Computed values

In the lab, unstrained PbTe (rocksalt, Fm-3m) shows a highest zone-centre phonon of 25.81 cm⁻¹ (single crystal, 100 K, inelastic neutron scattering). PBEsol gives rock-salt PbTe (biaxially strained by +1.5% in the (001) plane) (remark: without LO-TO splitting) a highest optical phonon frequency at Γ of 46 cm^-1. PBEsol predicts that BiPd [P6_3/mmc] (remark: without LO-TO splitting) has a highest optical phonon frequency at Γ of 184 cm^-1. PBEsol predicts that CsCl-type RuSi [Pm-3m] (remark: without LO-TO splitting) has a highest optical phonon frequency at Γ of 237 cm^-1. r2SCAN gives HgSrO2 [R-3m] (remark: without LO-TO splitting) a highest optical phonon frequency at Γ of 655 cm^-1.